First-principles data

fcc La was studied in GGA-PBE, where its transverse elastic wave velocity in the polycrystal equals 1.522 km s⁻¹ and its Θ_D (elastic) equals 151.4 K. As measured, La (Fm-3m) has a Debye temperature of 142 K (β, calorimetric, low-temperature limit). As measured, La (α, P63/mmc) has a transverse speed of sound of 1540 m/s.
cubic NiCo2S4 in Fd-3m (-3.6% biaxial strain in the (110) plane) was studied in GGA-PBE, where its theoretical VBM–CBM gap equals 0.0 eV. When unstrained NiCo2S4 (spinel, Fd-3m) is measured, the band gap is 0 eV (metallic, no gap).
cubic CoNi3Al4 in Im-3m (-1% biaxial strain in the (001) plane) was studied in MEAM (force field), where its V/N equals 12 Å3/atom.
wurtzite SiGe in P63mc (-3.6% uniaxial strain along [0001]) was studied in HSE03, where its theoretical lowest direct bandgap equals 0.461 eV.
rhombohedral Ru2RhAgAl4 in R-3m was studied in LDA, where its formation energy from the elements equals -0.6 eV/atom.
hexagonal HfN in P63/mmc (+1.2% uniaxial strain along [0001]) was studied in GGA-PBEsol (remark: doubtful), where its mean Fermi velocity ⟨v_F⟩ equals 5.134 10⁵ m/s.
Within GGA-PBEsol, trigonal Mg3Hg3Se2Te4 in P3m1 (on the lattice of Cd3Hg3Se2Te4) is found to have an avg. NN distance r_NN of 2.736 Å and a ⟨d⟩ from the Mg site to its 4 NNs of 2.725 Å.
Within GGA-PBE, tetragonal Co2PdPtCu4 in P4mm (+1.5% biaxial strain in the (001) plane, other dimensions held) is found to have a magnetic moment per atom of 0.5 Bohr magnetons per atom.
monoclinic MoW3S6Se2 in Cm was studied in PET-OMAD-S+D3(BJ) (machine-learned potential), where its modulus of rigidity (Hill average) equals 52.67 GPa, its polycrystalline Young's modulus (Hill) equals 129.7 GPa and its ν_VRH equals 0.231.
Within GGA-PBEsol, tetragonal TiAu2 in I4/mmm (+1.6% biaxial strain in the (001) plane, other dimensions held) is found to have a mean density of states in a window of roughly ±0.2 eV centred on E_F of 0.616 states/eV per atom, a mean Fermi velocity ⟨v_F⟩ of 2.005 10⁵ m/s, a spin polarization near E_F of 36.22 %, a largest on-site spin moment of 0.232 μB, a total energy per atom referenced to zero strain of 9.086 meV per atom and a mean in-plane stress σ_∥ (positive = tensile) of 5.559 GPa.
rutile-type NiF2 (+0.8% biaxial strain in the (001) plane) was studied in GGA-PBEsol, where its lowest ω_opt(Γ) (< 0 if imaginary) equals 76.16 cm⁻¹.
Within LDA, AlBN2 in P-6m2 is found to have a theoretical lowest direct bandgap of 2.297 eV.
In2AlP3 in I-4m2 was studied in MACE-MPA-0 (machine-learned potential), where its modulus of rigidity (Hill average) equals 35.19 GPa, its polycrystalline Young's modulus (Hill) equals 91.90 GPa, its stiffness matrix element C11 equals 136.0 GPa, its stiffness matrix element C12 equals 35.18 GPa, its stiffness matrix element C13 equals 64.09 GPa and its stiffness matrix element C33 equals 110.9 GPa.
tetragonal TiCoAl2 in P4/mmm was studied in EAM (force field), where its V/N equals 15 Å3/atom.
Within GGA-PBE, CoNiGe2 in Pmc21 (+2% biaxial strain in the (100) plane, other dimensions held) is found to have a mean density of states in a window of roughly ±0.2 eV centred on E_F of 0.411 states/eV per atom, a total energy per atom referenced to zero strain of 10.37 meV per atom and a mean in-plane stress σ_∥ (positive = tensile) of 5.745 GPa.
Sr4Te3Se in Pm-3m was studied in GGA-PBEsol, where its formation energy from the elements equals -1.8 eV/atom.
cubic MgAgZnSb in F-43m was studied in SevenNet-l3i5 (machine-learned potential), where its formation energy from the elements equals 0.0 eV/atom.
Zn2SSe in Ima2 was studied in GGA-PBEsol, where its formation energy from the elements equals -0.7 eV/atom.
cubic Pt in Fm-3m was studied in vdW-DF, where its bulk elastic modulus equals 206 GPa. When Pt (Fm-3m) is measured, the bulk modulus is 280 GPa (isothermal).
Within GFN1-xTB (tight binding), zinc-blende SnGe (remark: without LO-TO splitting) is found to have a top zone-centre optical mode of 229 cm⁻¹.
hexagonal MoP in P63/mmc was studied in revTPSS, where its theoretical VBM–CBM gap equals 0.0 eV. Experiment gives MoP (P-6m2) a band gap of 0 eV (a metal, no gap).
Within MS2, a free-standing 2D crystal of W3S4Se2 (remark: doubtful) is found to have an ionisation energy of 5.4 eV.
hexagonal Ga2CGe in P63/mmc was studied in PET-OMat-S (machine-learned potential) (remark: without LO-TO splitting), where its top zone-centre optical mode equals 387 cm⁻¹.
tetragonal Sr4MgTi3O10 in I-4m2 was studied in GGA-PBE, where its V/N equals 14 Å3/atom.
orthorhombic WTiSi2 in Pmc21 was studied in rSCAN, where its mean density of states in a window of roughly ±0.2 eV centred on E_F equals 0.662 states/eV per atom.
orthorhombic InTaO4 in Cmmm (+1% biaxial strain in the (100) plane) was studied in GGA-PBEsol, where its theoretical lowest direct bandgap equals 2.336 eV.
Within GGA-PBEsol, tetragonal Au2Ag3Zn3 in P4mm (remark: doubtful) is found to have a mean density of states in a window of roughly ±0.2 eV centred on E_F of 0.278 states/eV per atom.
monoclinic YSc4GaN6 in Cm (on the lattice of YSc4InN6) was studied in r²SCAN, where its theoretical lowest direct bandgap equals 0.970 eV.
cubic MgZn3Se4 in Pm-3m was studied in SevenNet-l3i5 (machine-learned potential), where its formation energy from the elements equals -0.6 eV/atom.
monoclinic Sn2GeSiO8 in C2 was studied in GGA-PBEsol, where its modulus of rigidity (Hill average) equals 12.66 GPa and its polycrystalline Young's modulus (Hill) equals 25.17 GPa.
Within PET-MAD-S 1.6 (machine-learned potential), monoclinic Al3GaO6 in Cm is found to have a lowest ω_opt(Γ) (< 0 if imaginary) of 159.9 cm⁻¹.
wurtzite BeSe (+3% biaxial strain in the (0001) plane, other dimensions held) was studied in GGA-PBEsol, where its lowest ω_opt(Γ) (< 0 if imaginary) equals 95.84 cm⁻¹ and its mean electronic dielectric constant ε_∞ equals 6.047. As measured, unstrained BeSe (F-43m) has an electronic permittivity of 6.1.